Simulation summary

Calculations on CsF3Y (Pm-3m, cubic) with r2SCAN meta-GGA yield a volume of 19.6 Å³ per atom. Calculations on AsLiPdPt (P4/nmm, tetragonal) with r2SCAN meta-GGA yield an energy of formation of -0.44 eV per atom. With r2SCAN+rVV10, we obtain for Tl2MnO4 (C2/m) a net moment of 0.00 μB per atom. With a Pourbaix diagram (r2SCAN+U, with tabulated energies of ions and oxides), we obtain for Ba5Co5O14 (C2, monoclinic) (pH: 14) a driving force to decompose in water at pH 14 and 1.23 V of 0.18 eV per atom, a share of its atoms other than O and H that dissolve or leave as gas at pH 14 and 1.23 V of 50 % and a volume of the solids with oxygen that it turns into at pH 14 and 1.23 V, over its own of 0.5.